Relaxed structures from a DFT study of Ca on Al's site in MgAl2O4 (Fd-3m)

They can include metastable forms and reference structures, such as a clean host or a free molecule. Learned potentials proposed many of the starting structures, and made any amorphous part.

A periodic cell (Al23CaMg12O48, charge -1), relaxed in r2SCAN with forces of up to 0.23 eV/Å left:
84
Lattice="-8.0847 -4.0424 4.0424 -4.0424 4.0424 8.0847 -4.0424 8.0847 -4.0424" pbc="T T T"
Al -3.987 6.12 -1.961
Al -6.065 8.08 -2.012
O -5.936 6.169 -1.921
O -9.931 3.971 -0.135
O -5.987 7.965 -0.105
Al -2.019 2.025 -0.001
Al -8.041 4.042 -0.043
O -7.952 5.911 0.047
Al -6.062 6.064 0
O -4.171 6.217 -0.049
O -3.93 1.905 0.116
O -6.136 4.162 0.104
Mg -7.091 1.013 1.013
Mg -11.158 4.964 0.967
Mg -7.086 9.094 1.002
O -7.948 4.113 1.847
O -3.937 0.104 1.916
O -2.135 1.911 1.916
O -6.186 5.959 1.922
O -8.294 7.872 1.852
O -10.144 1.985 1.981
Al -4.04 2.02 2.021
Al -6.058 4.048 2.011
Al -8.136 6.007 1.958
Al -10.052 0.06 2.072
O -5.945 2.132 2.126
O -4.144 3.937 2.126
O -10.063 6.099 2.062
O -8.152 -0.115 2.173
O -12.26 3.971 2.195
Mg -5.042 7.075 3.046
Mg -5.054 -1.013 3.051
Mg -9.049 3.12 3.075
O -8.295 5.882 3.829
O -10.273 7.872 3.831
O -8.201 -1.944 3.924
O -4.151 2.138 3.925
O -5.942 3.928 3.929
O -9.952 -0.115 3.972
Al -8.082 -0.001 4.042
Al -6.062 2.017 4.043
Al -4.035 4.043 4.036
Al -10.165 6.007 3.99
Ca -8.082 8.085 4.042
O -6.214 0.115 4.113
Al -12.167 4.043 4.085
O -7.964 1.943 4.161
O -10.277 4.113 4.177
O -12.077 5.912 4.173
O -5.892 8.298 4.254
O -7.871 10.286 4.254
Mg -11.113 1.013 5.033
Mg -7.078 5.033 5.047
Mg -11.123 9.095 5.039
O -8.012 0.116 5.911
O -3.927 4.156 5.944
O -10.203 5.96 5.937
Al -6.112 -0.06 6.013
O -6.162 1.899 5.962
O -12.021 4.162 5.99
Al -8.081 2.018 6.063
Al -10.115 4.047 6.066
Al -12.125 6.064 6.063
O -12.229 7.965 6.137
Al -14.136 8.08 6.06
O -9.998 2.132 6.179
O -8.197 3.929 6.183
O -14.047 6.168 6.189
O -5.961 6.185 6.164
O -7.871 8.298 6.234
Mg -9.074 -1.012 7.072
Mg -5.045 3.051 7.079
Mg -9.079 7.075 7.083
O -8.2 2.138 7.974
O -9.998 3.938 7.98
O -12.174 6.216 7.954
Al -10.104 2.021 8.084
Al -8.088 4.042 8.091
Al -14.085 6.12 8.137
O -10.209 0.105 8.189
O -12.008 1.904 8.196
O -6.181 4.156 8.197
O -10.21 1.91 9.989
Al -12.127 2.025 10.107

A periodic cell (Al23CaMg12O48, charge +1), relaxed in r2SCAN with forces of up to 0.24 eV/Å left:
84
Lattice="-8.0847 -4.0424 4.0424 -4.0424 4.0424 8.0847 -4.0424 8.0847 -4.0424" pbc="T T T"
Al -3.98 6.137 -1.96
Al -6.049 8.051 -2.018
O -5.904 6.132 -1.928
O -3.82 4.246 -1.72
O -9.958 4.016 -0.12
O -4.13 6.211 -0.054
O -5.945 7.924 -0.128
Al -8.071 4.042 -0.012
Al -6.036 6.017 -0.003
Al -2.016 1.989 0.061
O -6.184 4.104 0.099
O -3.916 1.885 0.154
O -7.927 5.977 0.157
Mg -6.903 9.198 0.907
Mg -7.117 1.022 1.005
Mg -11.109 5.064 1.003
O -10.123 1.822 1.823
O -3.924 0.065 1.929
O -7.964 4.069 1.874
O -6.109 5.809 1.905
O -2.129 1.87 1.96
Al -6.048 3.958 2.014
O -9.907 6.262 2.039
O -8.24 -0.096 2.144
Al -4.036 1.973 2.052
O -5.949 2.075 2.15
Al -7.992 5.939 2.064
O -4.145 3.881 2.153
O -12.203 3.964 2.168
Al -10.113 0.029 2.315
O -7.438 7.975 2.317
Mg -4.948 6.97 2.861
Mg -9.085 3.019 3.026
Mg -5.046 -1.022 3.076
O -6.362 8.19 3.389
O -10.404 7.879 3.823
O -8.202 -1.914 3.929
O -8.286 5.91 3.871
O -4.157 2.103 3.963
O -5.948 3.891 3.952
Al -10.166 5.988 3.98
O -9.956 -0.132 4.083
Al -8.091 0 4.05
Al -6.057 2.003 4.068
Al -12.141 4.041 4.058
Al -4.053 4.042 4.054
O -10.252 4.119 4.12
O -12.072 5.914 4.133
O -6.185 0.095 4.2
O -7.969 1.914 4.161
O -7.911 10.258 4.245
Ca -8.354 8.084 4.313
Mg -11.145 0.994 5.094
Mg -7.064 5.028 5.056
Mg -11.191 9.151 5.055
O -8.123 0.131 5.915
O -11.997 4.201 5.946
O -3.951 4.193 5.949
O -10.197 5.994 5.905
O -6.173 1.845 5.997
Al -12.122 6.108 6.037
Al -6.354 -0.029 6.073
Al -8.144 2.052 6.06
Al -10.108 4.075 6.05
O -14.031 6.317 6.111
O -10.042 2.172 6.173
O -8.199 3.939 6.178
O -5.995 6.24 6.174
O -12.225 8.022 6.185
Mg -9.134 -0.995 7.104
Mg -5.054 3.056 7.066
Mg -9.096 7.017 7.151
O -12.284 6.148 7.928
O -8.237 2.156 7.96
O -10.012 3.977 7.968
Al -14.19 6.189 7.993
Al -10.135 2.069 8.08
Al -8.097 4.042 8.099
O -10.237 0.161 8.189
O -12.046 1.939 8.202
O -6.176 4.146 8.201
O -10.233 1.967 9.993
Al -10.097 0.083 10.091
Al -12.152 2.039 10.102

A periodic cell (Al23CaMg12O48, charge +1, atomic moments summing to 1.8 μB), relaxed in r2SCAN with forces of up to 0.17 eV/Å left:
84
Lattice="-8.0847 -4.0424 4.0424 -4.0424 4.0424 8.0847 -4.0424 8.0847 -4.0424" pbc="T T T"
Al -3.985 6.143 -1.937
O -5.919 6.163 -1.923
O -9.946 3.972 -0.129
O -5.978 7.96 -0.107
Al -2.022 2.025 0.001
Al -8.044 4.042 -0.039
O -7.961 5.92 0.046
Al -6.061 6.064 0
O -4.162 6.207 -0.047
O -3.926 1.907 0.112
O -6.146 4.166 0.107
Mg -7.063 1.013 1.015
Mg -11.16 5.001 0.965
Mg -7.066 9.114 0.987
O -3.931 0.104 1.91
O -2.137 1.907 1.912
O -7.954 4.112 1.863
Al -8.138 5.985 1.936
O -6.204 5.965 1.922
O -8.294 7.87 1.866
Al -2.029 0 2.024
O -10.155 1.976 1.97
Al -4.04 2.021 2.021
Al -6.051 4.043 2.018
Al -10.031 0.062 2.094
O -5.943 2.135 2.13
O -4.149 3.938 2.132
O -10.052 6.11 2.073
O -8.151 -0.106 2.16
O -12.254 3.972 2.179
Mg -5.056 -1.013 3.022
Mg -5.028 7.056 3.026
Mg -9.047 3.084 3.077
O -8.295 5.9 3.83
O -10.259 7.87 3.831
O -8.208 -1.924 3.916
O -4.154 2.135 3.93
O -5.947 3.93 3.931
O -9.964 -0.106 3.973
Al -8.082 0 4.042
Al -6.057 2.018 4.041
Al -4.036 4.042 4.037
Al -10.189 5.985 3.987
Ca -8.082 8.085 4.043
O -6.201 0.106 4.111
Al -12.164 4.042 4.081
O -7.957 1.924 4.168
O -10.262 4.112 4.171
O -12.079 5.92 4.164
O -5.906 8.299 4.253
O -7.871 10.27 4.254
Mg -11.11 1.013 5.062
Mg -7.056 5.027 5.069
Mg -11.137 9.113 5.058
O -8.014 0.106 5.924
O -3.929 4.155 5.948
O -10.202 5.965 5.921
Al -6.135 -0.062 5.991
O -6.158 1.875 5.967
O -12.018 4.166 5.979
Al -8.084 2.018 6.067
Al -10.107 4.043 6.073
Al -12.125 6.063 6.063
O -12.232 7.96 6.147
O -9.995 2.135 6.182
O -8.194 3.93 6.178
O -14.048 6.163 6.206
O -5.964 6.21 6.16
O -7.872 8.299 6.219
Mg -9.103 -1.013 7.069
Mg -5.067 3.058 7.058
Mg -9.099 7.056 7.097
O -8.195 2.135 7.971
O -9.993 3.938 7.976
O -12.172 6.207 7.962
Al -10.104 2.021 8.084
Al -8.087 4.042 8.089
Al -14.062 6.142 8.14
O -10.215 0.104 8.193
O -12.013 1.907 8.199
O -6.177 4.155 8.196
O -10.213 1.908 9.987
Al -10.101 0 10.096
Al -12.123 2.025 10.102

A periodic cell (Al23CaMg12O48, atomic moments summing to 0.9 μB), relaxed in r2SCAN with forces of up to 0.17 eV/Å left:
84
Lattice="-8.0847 -4.0424 4.0424 -4.0424 4.0424 8.0847 -4.0424 8.0847 -4.0424" pbc="T T T"
Al -3.988 6.143 -1.964
O -5.928 6.167 -1.922
O -9.934 3.975 -0.133
O -4.168 6.205 -0.056
O -5.983 7.962 -0.102
Al -2.022 2.021 0.001
Al -8.045 4.041 -0.038
Al -6.062 6.062 0
O -3.929 1.905 0.115
O -6.141 4.163 0.102
O -7.956 5.92 0.056
Mg -7.074 1.014 1.013
Mg -11.163 4.98 0.963
Mg -7.074 9.111 0.994
O -3.934 0.104 1.913
O -2.138 1.908 1.915
O -7.95 4.106 1.851
O -6.197 5.958 1.923
O -8.297 7.869 1.859
Al -2.027 -0.001 2.025
O -10.151 1.982 1.975
Al -4.041 2.02 2.021
Al -6.055 4.041 2.017
Al -8.137 5.981 1.964
Al -10.036 0.064 2.089
O -5.944 2.132 2.128
O -4.148 3.937 2.13
O -10.058 6.1 2.067
O -8.151 -0.109 2.165
O -12.259 3.976 2.192
Mg -5.054 -1.015 3.033
Mg -5.034 7.057 3.034
Mg -9.046 3.102 3.08
O -8.288 5.894 3.837
O -10.266 7.869 3.829
O -8.206 -1.932 3.919
O -4.153 2.135 3.928
O -5.945 3.927 3.932
O -9.96 -0.109 3.974
Al -8.083 -0.001 4.042
Al -6.06 2.019 4.042
Al -4.037 4.041 4.039
Al -10.161 5.982 3.989
Ca -8.083 8.084 4.043
O -6.206 0.107 4.111
Al -12.164 4.041 4.081
O -7.96 1.93 4.165
O -10.275 4.107 4.176
O -12.07 5.92 4.17
O -7.879 10.273 4.248
O -5.9 8.298 4.256
Mg -11.112 1.014 5.052
Mg -7.07 5.03 5.056
Mg -11.132 9.11 5.051
O -8.015 0.107 5.919
O -3.931 4.155 5.947
O -10.203 5.958 5.929
Al -6.13 -0.067 5.996
O -6.16 1.879 5.965
O -12.023 4.163 5.985
Al -8.084 2.019 6.066
Al -10.108 4.042 6.071
Al -12.126 6.062 6.064
O -12.228 7.962 6.143
O -9.998 2.132 6.182
O -8.193 3.927 6.181
O -14.048 6.167 6.199
O -5.963 6.204 6.162
O -7.87 8.298 6.225
Mg -9.093 -1.016 7.071
Mg -5.055 3.053 7.072
Mg -9.092 7.057 7.092
O -8.198 2.135 7.973
O -9.996 3.937 7.978
O -12.182 6.205 7.957
Al -10.104 2.02 8.085
Al -8.087 4.041 8.088
Al -14.09 6.143 8.139
O -10.212 0.103 8.192
O -12.011 1.906 8.196
O -6.18 4.156 8.195
O -10.211 1.909 9.988
Al -10.101 -0.001 10.098
Al -12.125 2.021 10.104

A periodic cell (Al51CaMg26O104, charge -1), relaxed in r2SCAN:
182
Lattice="12.1271 4.0424 0 4.0424 0 12.1271 0 -12.1271 4.0424" pbc="T T T"
Mg 9.078 1.014 1.017
O 4.159 0.051 1.845
O 1.913 -2.113 1.925
O 9.984 -2.129 1.912
O 12.233 0.138 1.931
Al 2.022 -4.026 2.032
Al 8.082 -2.019 2.02
Al 6.058 -0.002 2.016
Al 12.122 2.032 2.038
O 3.936 -4.142 2.134
O 6.179 -1.914 2.133
O 7.97 -0.11 2.136
O 10.199 2.126 2.135
Mg 7.081 -5.045 3.04
Mg 3.035 -0.975 3.041
Mg 11.104 -0.998 3.019
O 6.185 -8.2 3.938
O 11.995 -5.958 3.902
O 3.93 -5.941 3.931
O 10.196 -4.152 3.9
O 2.132 -4.145 3.935
O 7.974 -1.913 3.931
O 6.174 -0.115 3.931
O 11.986 2.117 3.945
Al 8.088 -8.088 4.044
Al 2.013 -6.065 4.032
Al 10.099 -6.066 4.03
Al 4.042 -4.034 4.044
Al 12.097 -4.028 3.999
Al 6.063 -2.019 4.043
Al 8.076 -0.004 4.048
Al 10.084 2.01 4.045
O 4.16 -10.283 4.091
O 1.847 -7.967 4.087
O 9.998 -7.979 4.148
O 8.195 -6.177 4.15
O 12.226 -2.103 4.134
O 5.954 -3.928 4.151
O 4.151 -2.121 4.15
O 1.839 0.052 4.165
O 9.984 0.103 4.153
O 8.185 1.899 4.162
Mg 0.951 -11.174 4.995
Mg 5.047 -7.078 5.038
Mg 9.113 -3.022 5.039
Mg 13.136 1.016 5.05
Mg 5.047 0.997 5.052
O 3.829 -8.298 5.893
O 8.196 -7.972 5.948
O 1.912 -6.19 5.945
O 10.005 -6.173 5.942
O 4.157 -3.925 5.948
O 12.177 -3.924 5.88
O 5.955 -2.124 5.949
Al 3.978 -10.167 6.001
O 5.937 -10.218 5.954
Al 1.958 -8.148 5.997
Al 12.129 -2.022 6.049
O 8.19 0.106 5.958
O 9.993 1.9 5.958
O 2.054 -10.073 6.096
Al 10.094 -8.086 6.067
Al 8.094 -6.055 6.065
O 7.99 -4.142 6.14
Al 6.075 -4.038 6.065
Al 4.042 -2.021 6.064
Al 10.106 0 6.064
Al 14.136 4.038 6.062
O 11.989 -8.206 6.183
O 6.177 -5.951 6.187
O 2.13 -1.918 6.178
O 10.219 -1.9 6.168
O 3.927 -0.118 6.179
O 12.021 -0.105 6.168
Mg 7.087 -9.089 7.082
Mg 11.143 -5.054 7.069
Mg 3.038 -5.04 7.074
Mg 7.076 -1.016 7.077
O 3.827 -10.278 7.872
O 1.85 -8.298 7.869
Al 1.956 -10.167 8.024
O 10.181 -8.213 7.984
O 8.039 -5.891 7.963
O 6.245 -4.095 7.962
O 3.934 -1.921 7.977
O 12.027 -1.899 7.966
O 10.227 -0.103 7.974
Ca 4.042 -8.085 8.085
Al 12.083 -8.111 8.109
Al 6.129 -6.002 8.146
Al 8.128 -4.016 8.06
Al 10.128 -2.01 8.082
Al 4.042 -0.009 8.083
Al 12.136 0.004 8.079
Al 14.149 2.019 8.084
O 12.173 -6.236 8.206
O 10.03 -3.914 8.185
O 8.225 -2.117 8.182
O 5.952 0.103 8.192
O 14.039 0.115 8.195
O 12.237 1.913 8.195
O 6.234 -7.872 8.301
O 4.258 -5.892 8.297
Mg 9.069 -7.074 9.101
Mg 5.05 -3.067 9.085
Mg 13.125 -3.038 9.088
Mg 9.107 0.998 9.108
O 12.221 -7.985 10.029
O 14.034 -6.176 9.983
O 8.223 -3.921 9.987
O 10.013 -2.127 9.991
O 4.148 0.099 9.993
O 12.242 0.109 9.991
O 14.032 1.914 9.994
Al 8.082 -10.105 10.121
O 6.031 -6.097 10.073
Al 12.118 -6.072 10.104
Al 10.117 -4.041 10.102
Al 8.09 -2.031 10.089
Al 6.062 -0.017 10.096
Al 14.154 0.002 10.111
Al 12.13 2.019 10.107
O 6.172 -9.979 10.224
Al 6.126 -8.021 10.173
Al 4.106 -6.002 10.168
O 10.206 -5.955 10.228
O 12.015 -4.155 10.221
O 6.172 -1.93 10.202
O 14.275 -1.909 10.216
O 7.979 -0.137 10.196
O 10.228 2.128 10.215
O 8.034 -8.202 10.29
O 4.255 -7.872 10.276
O 3.925 -4.093 10.282
Mg 3.037 -9.092 11.132
Mg 11.099 -9.106 11.13
Mg 11.134 -1.014 11.11
Mg 15.153 3.022 11.111
Mg 7.134 -4.996 11.174
O 7.985 -10.024 12.035
O 14.258 -8.199 12.018
O 12.016 -5.95 12.02
O 10.214 -4.148 12.021
O 7.98 -1.935 11.995
O 6.172 -0.134 11.994
O 14.231 -0.099 12.026
O 12.017 2.13 12.018
Al 6.071 -10.105 12.137
O 6.237 -8.202 12.083
Al 10.112 -6.062 12.14
O 3.925 -5.886 12.078
Al 12.123 -4.039 12.125
Al 6.064 -2.021 12.127
Al 14.152 -2.013 12.129
Al 8.1 -0.033 12.094
Al 10.102 2.012 12.126
O 4.154 -10.229 12.239
Al 8.114 -8.099 12.171
Al 4.027 -4.009 12.16
O 14.027 -3.927 12.232
O 12.237 -2.13 12.236
O 10.024 0.099 12.228
O 10.015 -7.976 12.27
O 8.217 -6.17 12.268
O 5.955 -3.909 12.26
O 4.147 -2.108 12.259
Mg 5.054 -7.07 13.118
Mg 13.13 -7.082 13.129
Mg 9.101 -3.023 13.144
O 5.952 -10.231 14.046
O 12.229 -3.93 14.033
Al 4.036 -10.111 14.136
O 8.213 -7.976 14.072
O 10.008 -6.169 14.056
Al 14.136 -4.046 14.128
O 3.913 -8.193 14.225
Al 10.118 -8.082 14.168
Al 8.09 -6.059 14.161
O 14.245 -5.959 14.241
O 12.025 -8.197 14.264
O 6.174 -5.939 14.251
Mg 7.072 -9.099 15.179

A periodic cell (Al23CaMg12O48, net moment 1 μB), relaxed in HSE06:
84
Lattice="-8.0847 -4.0424 4.0424 -4.0424 4.0424 8.0847 -4.0424 8.0847 -4.0424" pbc="T T T"
Al -3.989 6.146 -1.969
O -5.928 6.168 -1.923
O -9.934 3.974 -0.133
O -4.169 6.203 -0.062
O -5.983 7.962 -0.102
Al -2.022 2.02 0
Al -8.045 4.041 -0.038
Al -6.062 6.063 0
O -3.928 1.905 0.116
O -6.142 4.163 0.102
O -7.955 5.922 0.063
Mg -7.077 1.015 1.012
Mg -11.163 4.981 0.962
Mg -7.072 9.113 0.99
O -3.934 0.104 1.913
O -2.139 1.909 1.914
O -7.95 4.108 1.851
O -6.197 5.957 1.923
O -8.296 7.876 1.88
Al -2.027 -0.001 2.026
O -10.153 1.981 1.974
Al -4.041 2.02 2.021
Al -6.055 4.041 2.017
Al -8.136 5.979 1.969
Al -10.035 0.064 2.09
O -5.944 2.132 2.128
O -4.148 3.937 2.13
O -10.057 6.102 2.069
O -8.155 -0.109 2.166
O -12.259 3.974 2.192
Mg -5.054 -1.017 3.035
Mg -5.032 7.055 3.032
Mg -9.046 3.102 3.08
O -8.287 5.909 3.839
O -10.246 7.876 3.829
O -8.208 -1.932 3.918
O -4.154 2.135 3.927
O -5.944 3.926 3.932
O -9.961 -0.108 3.969
Al -8.083 -0.001 4.042
Al -6.059 2.02 4.043
Al -4.037 4.041 4.039
Al -10.157 5.981 3.99
Ca -8.083 8.084 4.042
O -6.206 0.106 4.116
Al -12.164 4.041 4.081
O -7.959 1.93 4.167
O -10.275 4.109 4.176
O -12.064 5.921 4.171
O -7.88 10.258 4.246
O -5.921 8.291 4.256
Mg -11.113 1.015 5.05
Mg -7.072 5.03 5.054
Mg -11.135 9.112 5.053
O -8.012 0.106 5.919
O -3.931 4.157 5.946
O -10.203 5.957 5.929
Al -6.132 -0.066 5.995
O -6.161 1.879 5.965
O -12.024 4.163 5.984
Al -8.083 2.02 6.066
Al -10.109 4.041 6.071
Al -12.126 6.062 6.064
O -12.228 7.962 6.143
O -9.997 2.132 6.182
O -8.193 3.926 6.182
O -14.048 6.168 6.198
O -5.964 6.203 6.162
O -7.87 8.291 6.205
Mg -9.09 -1.017 7.072
Mg -5.053 3.053 7.074
Mg -9.094 7.054 7.095
O -8.199 2.135 7.972
O -9.996 3.937 7.978
O -12.188 6.204 7.956
Al -10.105 2.02 8.085
Al -8.087 4.041 8.088
Al -14.094 6.144 8.137
O -10.213 0.103 8.192
O -12.01 1.905 8.197
O -6.181 4.157 8.195
O -10.211 1.909 9.987
Al -10.1 -0.001 10.099
Al -12.126 2.02 10.103

A periodic cell (Al23CaMg12O48, charge -1), relaxed in HSE06:
84
Lattice="-8.0847 -4.0424 4.0424 -4.0424 4.0424 8.0847 -4.0424 8.0847 -4.0424" pbc="T T T"
Al -3.987 6.118 -1.963
Al -6.065 8.079 -2.013
O -5.935 6.168 -1.922
O -9.931 3.967 -0.136
O -4.172 6.218 -0.052
O -5.986 7.964 -0.106
Al -2.019 2.023 -0.002
Al -8.041 4.042 -0.042
Al -6.062 6.063 0
O -3.929 1.904 0.117
O -6.136 4.163 0.105
O -7.952 5.91 0.052
Mg -7.094 1.013 1.012
Mg -11.16 4.963 0.965
Mg -7.088 9.093 1
O -7.947 4.117 1.848
O -3.936 0.105 1.916
O -2.136 1.91 1.916
O -6.187 5.96 1.922
O -8.291 7.875 1.87
O -10.144 1.986 1.98
Al -4.04 2.021 2.021
Al -6.058 4.049 2.012
Al -8.136 6.009 1.962
Al -10.055 0.061 2.07
O -5.945 2.133 2.126
O -4.144 3.937 2.126
O -10.063 6.098 2.062
O -8.155 -0.116 2.174
O -12.261 3.967 2.194
Mg -5.04 7.076 3.048
Mg -5.053 -1.013 3.053
Mg -9.048 3.122 3.077
O -8.292 5.9 3.833
O -10.255 7.875 3.834
O -8.203 -1.944 3.922
O -4.152 2.138 3.924
O -5.94 3.929 3.929
O -9.951 -0.116 3.969
Al -8.083 0 4.042
Al -6.062 2.019 4.043
Al -4.034 4.042 4.036
Al -10.163 6.009 3.989
Ca -8.082 8.085 4.043
O -6.214 0.116 4.115
Al -12.166 4.043 4.084
O -7.962 1.944 4.163
O -10.277 4.117 4.178
O -12.073 5.91 4.173
O -5.91 8.295 4.251
O -7.874 10.269 4.251
Mg -11.113 1.014 5.031
Mg -7.078 5.033 5.047
Mg -11.125 9.093 5.037
O -8.01 0.116 5.91
O -3.927 4.156 5.942
O -10.203 5.96 5.937
Al -6.11 -0.061 6.015
O -6.163 1.899 5.962
O -12.019 4.163 5.989
Al -8.081 2.019 6.063
Al -10.113 4.049 6.067
Al -12.125 6.064 6.063
O -12.231 7.964 6.138
Al -14.137 8.078 6.06
O -9.999 2.133 6.18
O -8.196 3.929 6.184
O -14.047 6.167 6.189
O -5.96 6.186 6.165
O -7.874 8.295 6.215
Mg -9.072 -1.013 7.072
Mg -5.045 3.051 7.08
Mg -9.077 7.077 7.084
O -8.2 2.139 7.973
O -9.999 3.937 7.98
O -12.177 6.217 7.953
Al -10.104 2.021 8.084
Al -8.089 4.042 8.091
Al -14.087 6.118 8.137
O -10.209 0.106 8.189
O -12.007 1.904 8.196
O -6.182 4.156 8.197
O -10.209 1.909 9.989
Al -12.127 2.023 10.106

A periodic cell (Al23CaMg12O48, net moment 1 μB), relaxed in HSE06:
84
Lattice="-8.0847 -4.0424 4.0424 -4.0424 4.0424 8.0847 -4.0424 8.0847 -4.0424" pbc="T T T"
Al -3.981 6.122 -1.958
Al -6.058 8.09 -2.013
O -5.923 6.179 -1.912
O -9.931 3.968 -0.135
O -5.974 7.98 -0.099
Al -2.018 2.02 -0.001
Al -8.044 4.042 -0.028
Al -6.056 6.067 0.009
O -4.171 6.213 -0.048
O -3.927 1.904 0.118
O -6.143 4.166 0.11
O -7.95 5.918 0.055
Mg -7.083 1.01 1.011
Mg -11.156 4.97 0.964
Mg -7.087 9.103 1.002
O -3.928 0.101 1.912
O -2.135 1.908 1.914
O -7.951 4.123 1.861
O -6.194 5.966 1.926
O -8.295 7.881 1.892
O -10.146 1.976 1.973
Al -4.041 2.021 2.019
Al -6.054 4.047 2.014
Al -8.124 6.006 1.962
Al -10.06 0.058 2.079
O -5.947 2.134 2.124
O -4.147 3.937 2.128
O -10.059 6.114 2.078
O -8.166 -0.115 2.159
O -12.249 3.973 2.199
Mg -5.047 -1.018 3.032
Mg -5.029 7.077 3.034
Mg -9.033 3.082 3.072
O -8.293 5.924 3.842
O -10.315 7.882 3.839
O -8.197 -1.935 3.92
O -4.153 2.136 3.922
O -5.946 3.929 3.932
O -9.941 -0.116 3.982
Al -8.082 -0.007 4.026
Al -6.056 2.029 4.031
Al -4.035 4.044 4.034
Al -10.128 5.91 3.988
O -6.211 0.11 4.086
Al -12.163 4.028 4.08
Ca -8.072 8.095 4.056
O -7.955 1.919 4.18
O -10.266 4.083 4.175
O -12.02 5.95 4.162
O -5.939 8.287 4.236
O -7.884 10.26 4.248
Mg -11.114 1.01 5.036
Mg -7.07 5.039 5.054
Mg -11.182 9.175 5.12
Al -6.082 -0.065 5.918
O -3.928 4.157 5.939
O -10.184 5.954 5.919
O -7.965 0.1 5.951
O -6.146 1.874 5.96
O -12.013 4.179 5.972
Al -8.07 2.022 6.072
Al -10.101 4.032 6.077
Al -12.112 6.071 6.071
O -12.227 7.961 6.147
Al -14.144 8.079 6.057
O -9.989 2.122 6.182
O -8.186 3.924 6.181
O -14.037 6.17 6.187
O -5.959 6.196 6.168
O -7.882 8.292 6.209
Mg -9.099 -1.02 7.068
Mg -5.044 3.058 7.073
Mg -9.079 7.073 7.097
O -8.196 2.141 7.97
O -9.994 3.935 7.975
O -12.18 6.21 7.956
Al -10.107 2.018 8.081
Al -8.083 4.05 8.088
Al -14.091 6.128 8.135
O -10.209 0.104 8.188
O -12.008 1.908 8.191
O -6.177 4.156 8.197
O -10.203 1.907 9.982
Al -12.124 2.022 10.099

A periodic cell (Al23CaMg12O48, charge +1, net moment 2 μB), relaxed in HSE06 with forces of up to 0.11 eV/Å left:
84
Lattice="-8.0847 -4.0424 4.0424 -4.0424 4.0424 8.0847 -4.0424 8.0847 -4.0424" pbc="T T T"
Al -3.984 6.128 -1.921
O -5.914 6.161 -1.921
O -9.958 3.953 -0.122
O -5.972 7.96 -0.111
Al -2.022 2.023 0.005
Al -8.044 4.042 -0.039
O -7.964 5.921 0.048
Al -6.061 6.064 0
O -4.158 6.206 -0.048
O -3.926 1.906 0.114
O -6.151 4.167 0.111
Mg -7.061 1.009 1.019
Mg -11.158 5.01 0.967
Mg -7.059 9.119 0.98
O -3.931 0.102 1.91
O -2.136 1.905 1.914
O -7.961 4.131 1.875
Al -8.139 5.999 1.92
O -6.209 5.966 1.921
O -8.29 7.884 1.883
Al -2.03 -0.002 2.018
O -10.16 1.972 1.965
Al -4.04 2.021 2.021
Al -6.051 4.045 2.024
Al -10.03 0.056 2.093
O -5.944 2.138 2.128
O -4.15 3.94 2.132
O -10.048 6.113 2.077
O -8.157 -0.105 2.161
O -12.247 3.954 2.167
Mg -5.06 -1.009 3.021
Mg -5.021 7.051 3.019
Mg -9.05 3.075 3.075
O -8.286 5.917 3.839
O -10.242 7.884 3.834
O -8.208 -1.923 3.917
O -4.154 2.136 3.928
O -5.947 3.93 3.934
O -9.965 -0.105 3.967
Al -8.083 0 4.042
Al -6.058 2.02 4.037
Al -4.035 4.042 4.037
Al -10.205 6 3.986
Ca -8.083 8.085 4.042
O -6.201 0.105 4.117
Al -12.164 4.042 4.081
O -7.957 1.923 4.167
O -10.25 4.131 4.164
O -12.077 5.921 4.16
O -5.923 8.286 4.25
O -7.879 10.253 4.245
Mg -11.106 1.009 5.063
Mg -7.038 5.018 5.086
Mg -11.145 9.119 5.065
O -8.008 0.105 5.923
O -3.932 4.155 5.949
O -10.204 5.966 5.916
Al -6.135 -0.056 5.991
O -6.164 1.876 5.961
O -12.014 4.167 5.974
Al -8.088 2.02 6.066
Al -10.101 4.044 6.074
Al -12.125 6.064 6.063
O -9.997 2.138 6.18
O -8.19 3.93 6.178
O -14.046 6.161 6.211
O -5.959 6.209 6.165
O -12.236 7.96 6.153
O -7.875 8.285 6.202
Mg -5.085 3.067 7.04
Mg -9.104 -1.009 7.065
Mg -9.106 7.05 7.104
O -8.197 2.136 7.971
O -9.993 3.94 7.975
O -12.173 6.206 7.966
Al -10.104 2.021 8.085
Al -8.088 4.042 8.09
Al -14.045 6.128 8.14
O -10.215 0.102 8.194
O -12.011 1.906 8.198
O -6.176 4.155 8.192
O -10.211 1.905 9.989
Al -10.106 -0.002 10.095
Al -12.12 2.023 10.103
